DFT results

Experimentally, OsSb2 (Pnnm) has an optical gap of 0.21 eV (at 298 K, by diffuse reflectance). hybrid DFT (HSE06) predicts that marcasite-type OsSb₂ has a computed electronic band gap of 0.83 eV.
TPSS gives Ag₂AuCuSb₂ (P4̄m2, no. 115) a computed electronic band gap of 0.00 eV.
hybrid DFT (HSE06) gives GaAlO2 (R-3m) (-2.4% uniaxial strain along [1-100]) (remark: doubtful) a computed electronic band gap of 0.83 eV.
DSH predicts that AgInS₅Zn₃ (P1, no. 1) (at a pressure of 4 GPa) has a computed electronic band gap of 3.13 eV.
DFT (PBEsol) predicts that Al₃AsGaSb₃ (Pmm2, no. 25) ((100)-plane biaxial strain: -1.5%) has a computed electronic band gap of 0.43 eV.
hybrid DFT (HSE06) predicts that Sc3ZnN (Pm-3m) has a computed electronic band gap of 0.00 eV.
hybrid DFT (HSE06) predicts that 2H-Te₂V (P6₃/mmc, no. 194) (constrained to the MoTe₂ lattice) has a computed electronic band gap of 0.69 eV.
hybrid DFT (HSE06) gives MgZnHg2S4 (I-42m) (on the lattice of MgCdHg2S4) a computed electronic band gap of 1.66 eV.
DFT-LDA gives AlMoTi₃W (I4/mmm, no. 139) a computed electronic band gap of 0.00 eV.
hybrid DFT (HSE06) gives N₆Nb₂TiZr₃ (C2/m, no. 12) a computed electronic band gap of 0.00 eV.
HISS predicts that Ga₂InSrZn (Imm2, no. 44) has a computed electronic band gap of 0.00 eV.
In the lab, unstrained PtS (P42/mmc) shows an optical gap of 1.4 eV (at an unstated temperature, by diffuse reflectance). GW (G₀W₀@r2SCAN) gives PtS (P4₂/mmc, no. 131) (uniaxial ε_[100] = +2%, ε_⊥ = 0) a computed electronic band gap of 1.27 eV.
LAK predicts that NiAs-type CuSn ((101̄0)-plane biaxial strain: +1.2%) has a computed electronic band gap of 0.00 eV.
DFT (PBEsol) predicts that TaNb2Ru2N5 (P3m1) has a computed electronic band gap of 0.00 eV.
hybrid DFT (HSE06) predicts that CuHg2AlTeS3 (P1) has a computed electronic band gap of 1.20 eV.
hybrid DFT (HSE06) predicts that BaCuLa₂ (P4mm, no. 99) has a computed electronic band gap of 0.00 eV.
DFT-LDA gives Mg₂SSe₃Zn₂ (P3m1, no. 156) a computed electronic band gap of 1.34 eV.
B3LYP gives AlAsSeZn (R3m, no. 160) a computed electronic band gap of 2.79 eV.
DFT-LDA predicts that Au₂Br₄Cl₂Hf (C2/m, no. 12) has a computed electronic band gap of 1.20 eV.
DFT (PBEsol) gives Br₆Cs₂Hf (R3̄m, no. 166) a computed electronic band gap of 3.17 eV.
DFT (PBEsol) predicts that Ca₄MgTe₅ (Immm, no. 71) ((001)-plane biaxial strain: +2%) has a computed electronic band gap of 1.45 eV.
GW (G₀W₀@HSE06) gives SSe₃SnZn₂ (Cm, no. 8) a computed electronic band gap of 2.69 eV.
hybrid DFT (HSE06) gives CsLiMgO₂ (C2/m, no. 12) a computed electronic band gap of 5.02 eV.
MN12-SX predicts that Cu₅Si (P6̄2m, no. 189) has a computed electronic band gap of 0.00 eV.
HISS gives S₂Se₂SnZr (Cm, no. 8) a computed electronic band gap of 0.78 eV.
DFT-LDA predicts that TaCuAl4 (P4/mmm) has a computed electronic band gap of 0.00 eV.
DFT (r2SCAN) gives Ni5AgSn2 (Amm2) a computed electronic band gap of 0.00 eV.
Experiment gives unstrained SiC (3C, F-43m) a band gap of 2.2 eV (298 K). CAM-B3LYP predicts that 3C-SiC (F-43m) (+1% biaxial strain in the (111) plane, other dimensions held) has a computed electronic band gap of 5.42 eV.
When unstrained Nb2Pt (P42/mnm) is measured, the band gap is 0 eV (a metal, no gap). HSE12 predicts that Nb₂Pt (I4/mcm, no. 140) (constrained to the Nb₂Co lattice) has a computed electronic band gap of 0.00 eV.
hybrid DFT (HSE06) gives AgAuCaCdMg (C222₁, no. 20) a computed electronic band gap of 0.00 eV.
DFT (r2SCAN) gives GeNi₂PY (I4mm, no. 107) a computed electronic band gap of 0.00 eV.
When unstrained SiTe (amorphous) is measured, the optical gap is 1.24 eV (mobility edge to mobility edge transition, pump-probe reflectivity). MN12-SX gives SiTe (Cmc2₁, no. 36) ((010)-plane biaxial strain: -3%) a computed electronic band gap of 1.06 eV.